[PBE+D3(BJ)] trigonal In₂S₃ (space group #164), (0001)-plane biaxial strain: +2%: lattice constant a = 3.884 Å, lattice constant c = 8.804 Å, density = 4.704 g/cm³, mean distance to the nearest neighbour = 2.601 Å, shortest distance from S to its first shell of neighbours = 2.538 Å, longest distance from S to its first shell of neighbours = 2.854 Å [measured: unstrained In2S3 (γ, P-3m1): a = 3.8, c = 9.04 Å (high-temperature modification); unstrained In2S3 (γ, layered, P-3m1): density = 4.75 g/cm³ (stabilised with As)]
[GGA-PBEsol] MoO₃, two-dimensional structure: lattice constant a = 3.672 Å, lattice constant b = 3.853 Å, mean distance to the nearest neighbour = 1.760 Å, height between the outermost atoms = 6.276 Å
[DFT-LDA] Ni₂PtTiSi₄ (space group #6), pressurized to 15 GPa: lattice constant a = 5.568 Å, lattice constant b = 2.805 Å, lattice constant c = 6.256 Å, density = 8.036 g/cm³, mean distance to the nearest neighbour = 2.322 Å, shortest distance from Pt to its first shell of neighbours = 2.414 Å
[GGA-PBE] W₂TaN₃ (space group #190), (0001)-plane biaxial strain: -1.2%: lattice constant a = 4.963 Å, lattice constant c = 5.811 Å, density = 15.83 g/cm³, mean distance to the nearest neighbour = 2.200 Å, shortest distance from Ta to its first shell of neighbours = 2.203 Å, longest distance from Ta to its first shell of neighbours = 2.203 Å
[GGA-PBEsol] Bi₂Al₂Au (space group #15), -1% uniaxial deformation along [001]: lattice constant a = 11.74 Å, lattice constant b = 6.266 Å, lattice constant c = 6.364 Å, density = 9.528 g/cm³, mean distance to the nearest neighbour = 2.693 Å, shortest distance from Al to its first shell of neighbours = 2.559 Å
[GGA-PBE] AlMoTi₂C₂ (space group #186): lattice constant a = 3.051 Å, lattice constant c = 18.54 Å, density = 5.390 g/cm³, mean distance to the nearest neighbour = 2.220 Å, shortest distance from Al to its first shell of neighbours = 2.807 Å, longest distance from Al to its first shell of neighbours = 3.051 Å
[GGA-PBE] GeHf₂O₆ (space group #5): lattice constant a = 9.888 Å, lattice constant b = 6.027 Å, lattice constant c = 6.397 Å, density = 4.582 g/cm³, mean distance to the nearest neighbour = 1.840 Å, β of the conventional cell = 92.12 °
[GGA-PBEsol] CoAg3Cu2Sn6 (space group P-3m1), +2% uniaxial strain along [11-20]: lattice constant a = 4.133 Å, lattice constant c = 15.96 Å, density = 8.457 g/cm³, mean distance to the nearest neighbour = 2.635 Å, shortest distance from Cu to its first shell of neighbours = 2.432 Å, longest distance from Cu to its first shell of neighbours = 2.757 Å
[GGA-PBE] AuCoMg (space group #38): lattice constant a = 4.321 Å, lattice constant b = 8.591 Å, lattice constant c = 5.092 Å, density = 9.844 g/cm³, mean distance to the nearest neighbour = 2.604 Å, shortest distance from Mg to its first shell of neighbours = 2.702 Å
[GGA-PBE] β-NaS, pressurized to 2 GPa: lattice constant a = 4.421 Å, lattice constant c = 9.966 Å, density = 2.167 g/cm³, mean distance to the nearest neighbour = 2.504 Å, shortest distance from S to its first shell of neighbours = 2.164 Å, longest distance from S to its first shell of neighbours = 2.164 Å [measured: NaS (β, Li2O2 type, P63/mmc) at ambient pressure: density = 2.05 g/cm³; NaS (P63/mmc) at ambient pressure: a = 4.494, c = 10.228 Å (X-ray rotation and powder photographs)]
[GGA-PBEsol] SnGe₂SiO₈ (space group #65): lattice constant a = 6.235 Å, lattice constant b = 6.347 Å, lattice constant c = 5.866 Å, density = 6.010 g/cm³, mean distance to the nearest neighbour = 1.861 Å, shortest distance from Si to its first shell of neighbours = 1.780 Å
[GGA-PBE] ZnMgO₂ (space group #156), P3m1 chemical order, 17% hetero-pairs: lattice constant a = 3.295 Å, lattice constant c = 15.65 Å, density = 4.119 g/cm³, mean distance to the nearest neighbour = 1.995 Å
[r²SCAN+D3(BJ)] NbOCl3 (space group P42/mnm), at 1.5 GPa: lattice constant a = 10.57 Å, lattice constant c = 3.780 Å, density = 3.383 g/cm³, mean distance to the nearest neighbour = 2.180 Å, shortest distance from O to its first shell of neighbours = 1.905 Å, longest distance from O to its first shell of neighbours = 1.905 Å [measured: NbOCl3 (P42/mnm) at ambient pressure: a = 10.87, c = 3.96 Å (diffraction); NbOCl3 (P42/mnm) at ambient pressure: density = 3.05 g/cm³]
[r²SCAN] In2Ga2P3As (space group R3m), +2% uniaxial strain along [0001]: lattice constant a = 4.030 Å, lattice constant c = 40.73 Å, density = 4.670 g/cm³, mean distance to the nearest neighbour = 2.469 Å, shortest distance from Ga to its first shell of neighbours = 2.392 Å, longest distance from Ga to its first shell of neighbours = 2.467 Å
[GGA-PBEsol] Ti2Zr2MoC5 (space group R3m): lattice constant a = 3.146 Å, lattice constant c = 38.58 Å, density = 6.542 g/cm³, mean distance to the nearest neighbour = 2.203 Å, shortest distance from Ti to its first shell of neighbours = 2.181 Å, longest distance from Ti to its first shell of neighbours = 2.194 Å
[PBE+U] CrFe₂Si₂O₈ (space group #2): lattice constant a = 4.799 Å, lattice constant b = 5.959 Å, lattice constant c = 10.39 Å
[GGA-PBEsol] NaNO2 (space group Imm2), +0.8% uniaxial strain along [010]: lattice constant a = 3.555 Å, lattice constant b = 5.463 Å, lattice constant c = 5.522 Å, density = 2.136 g/cm³, mean distance to the nearest neighbour = 1.568 Å, shortest distance from N to its first shell of neighbours = 1.263 Å [measured: NaNO2 (Imm2): a = 3.518, b = 5.382, c = 5.535 Å (120 K, on the paper's own axes); unstrained NaNO2 (Imm2): density = 2.17 g/cm³ (293 K, from specific gravity)]
[DFT-LDA] AlGa₃Sb₄ (space group #38), -2% uniaxial deformation along [010]: lattice constant a = 4.306 Å, lattice constant b = 8.425 Å, lattice constant c = 12.24 Å, density = 5.408 g/cm³, mean distance to the nearest neighbour = 2.612 Å, shortest distance from Ga to its first shell of neighbours = 2.606 Å
[GGA-PBEsol] TiIrO4 (space group Cmmm), +1% uniaxial strain along [001]: lattice constant a = 6.393 Å, lattice constant b = 6.422 Å, lattice constant c = 3.091 Å, density = 7.959 g/cm³, mean distance to the nearest neighbour = 1.970 Å, shortest distance from Ir to its first shell of neighbours = 1.968 Å
[GGA-PBEsol] Fe₃Ni₂Co (space group #156): lattice constant a = 3.941 Å, lattice constant c = 4.844 Å, density = 8.762 g/cm³, mean distance to the nearest neighbour = 2.393 Å
[r²SCAN] InGa₅N₆ (space group #156): lattice constant a = 3.238 Å, lattice constant c = 15.91 Å, density = 6.293 g/cm³, mean distance to the nearest neighbour = 1.957 Å, shortest distance from N to its first shell of neighbours = 1.923 Å, longest distance from N to its first shell of neighbours = 2.177 Å
[GGA-PBE] Cu₂MgO₄ (space group #88): lattice constant a = 5.448 Å, lattice constant c = 9.434 Å, density = 5.109 g/cm³, mean distance to the nearest neighbour = 1.899 Å, shortest distance from Cu to another atom = 1.849 Å
[GGA-PBEsol] LaCoP3 (space group C2/m): lattice constant a = 9.787 Å, lattice constant b = 4.264 Å, lattice constant c = 9.845 Å, density = 4.749 g/cm³, mean distance to the nearest neighbour = 2.274 Å, β of the conventional cell = 98.12 °
[GGA-PBE] Nd2Fe15Al2 (space group R-3m): lattice constant a = 8.442 Å, lattice constant c = 12.63 Å
[PBE+U] MnGd₄NaO₈ (space group #65): lattice constant a = 5.468 Å, lattice constant b = 12.27 Å, lattice constant c = 5.483 Å
[GGA-PBE] NiHfGe₂Si₂ (space group #22), pressurized to 4.5 GPa: lattice constant a = 4.945 Å, lattice constant b = 8.079 Å, lattice constant c = 9.101 Å, density = 8.013 g/cm³, mean distance to the nearest neighbour = 2.659 Å, shortest distance from Ge to its first shell of neighbours = 2.670 Å
[GGA-PBE] AlInSc₂N₄ (space group #65): lattice constant a = 6.329 Å, lattice constant b = 8.995 Å, lattice constant c = 3.143 Å, density = 5.341 g/cm³, mean distance to the nearest neighbour = 2.184 Å
[PBE+U] MnNi₃GeO₇ (space group #173): lattice constant a = 7.789 Å, lattice constant c = 4.892 Å
[GGA-PBE] Ir₂CoRuSi₈ (space group #10), +1.5% uniaxial deformation along [010]: lattice constant a = 6.920 Å, lattice constant b = 3.943 Å, lattice constant c = 6.955 Å, density = 7.169 g/cm³, mean distance to the nearest neighbour = 2.371 Å, shortest distance from Ru to its first shell of neighbours = 2.414 Å
[GGA-PBE] In₂PAs (space group #122): lattice constant a = 6.072 Å, lattice constant c = 12.13 Å, density = 4.985 g/cm³, mean distance to the nearest neighbour = 2.608 Å, shortest distance from As to its first shell of neighbours = 2.670 Å, longest distance from As to its first shell of neighbours = 2.670 Å
[GGA-PBE] RbK2Mn2F7 (space group I4/mmm) (remark: not the ground state): lattice constant a = 4.279 Å, lattice constant c = 21.91 Å, density = 3.365 g/cm³, mean distance to the nearest neighbour = 2.280 Å, shortest distance from K to its first shell of neighbours = 2.616 Å, longest distance from K to its first shell of neighbours = 3.032 Å
[GGA-PBE] ZrMoN2 (space group P-3m1): lattice constant a = 2.971 Å, lattice constant c = 5.854 Å, density = 7.987 g/cm³, mean distance to the nearest neighbour = 2.229 Å